Computed values

Within PBE, trigonal ZnHgCdS3 (#156) is found to have a bulk modulus of 56 GPa.

Within PBEsol, hexagonal Co3Pd3GeSi2 (#174) is found to have a density of states within about 0.2 eV of the Fermi level of 0.917 states/eV per atom, a spin polarisation near the Fermi level of -46.65 % and a largest spin moment on one atom of 0.562 μB.

Within PBE0@PBE, monoclinic ordered Ge0.5Si0.5O2 (#9) ((001) in-plane biaxial strain of -0.8%) is found to have a calculated smallest direct gap of 6.848 eV.

trigonal WTaC (#156) was studied in SevenNet-l3i5 (machine-learned potential), where its formation energy equals -0.29 eV per atom.

orthorhombic TiZr2HfN4 (#66) was studied in PET-MAD-S 1.6 (machine-learned potential), where its formation energy equals -1.94 eV per atom.

trigonal AlGa5N6 (#156) ((10-10) in-plane biaxial strain of -3.6%) was studied in GFN1-xTB (tight binding), where its energy relative to the unstrained cell equals 21.70 meV/atom and its mean in-plane stress, positive in tension equals -7.767 GPa.

CoZnSi2As2 (R3m) was studied in PBE, where its density of states within about 0.2 eV of the Fermi level equals 0.458 states/eV per atom.

Within PET-OMat-S (machine-learned potential), tetragonal VBaSb2 (#139) is found to have a volume of 29.7 Å³ per atom.

stishovite (silica) (#136) was studied in LDA, where its lattice constant a equals 4.163 Å, its lattice constant c equals 2.673 Å, its density equals 4.308 g/cm³, its mean distance to the nearest neighbour equals 1.760 Å, its shortest distance from O to its first shell of neighbours equals 1.760 Å and its longest distance from O to its first shell of neighbours equals 1.798 Å. Measurements on it find a = 4.18, c = 2.667 Å (stishovite) and a density of 4.2874 g/cm³ (stishovite, tetragonal, X-ray).

Within MACE-MPA-0+D3(BJ) (machine-learned potential), CaTiO3 (P4mm) (remark: doubtful: it relaxed to a cell whose proportions differ from the given one's by over 8%) is found to have a volume of 11.8 Å³ per atom. Experimentally, CaTiO3 (Pnma) has a volume of 11.18 Å³/atom (diffraction).

BaSrTi2O6 (P4/mmm) (+4.5% shear strain between [110] and [001]) was studied in PBEsol (remark: doubtful), where its hole mass (harmonic mean over directions) equals 1.163 m_e.

trigonal Nb2C (diniobium carbide) (#164) ((0001) in-plane biaxial strain of +1.6%) was studied in MACE-MPA-0 (machine-learned potential), where its energy relative to the unstrained cell equals 9.342 meV/atom and its mean in-plane stress, positive in tension equals 6.445 GPa.

Within MACE-MPA-0 (machine-learned potential), orthorhombic Sn8AgPd (#21) is found to have a shear modulus (Hill average) of 7.05 GPa and a Young's modulus (Hill average) of 20.18 GPa.

Within LDA, trigonal GaIn3Te2Se2 (#156) ((0001) in-plane biaxial strain of +2.4%) is found to have an energy relative to the unstrained cell of 7.880 meV/atom and a mean in-plane stress, positive in tension of 1.675 GPa.

An ultrathin sheet of ScLiCl4 was studied in PBE, where its electron affinity equals 4.76 eV.

Within PBE, Pt2GeSi (P21/m) is found to have a lattice constant a of 5.733 Å, a lattice constant b of 3.676 Å, a lattice constant c of 6.133 Å, a density of 12.61 g/cm³, a mean distance to the nearest neighbour of 2.459 Å and a β of the conventional cell of 90.31 °.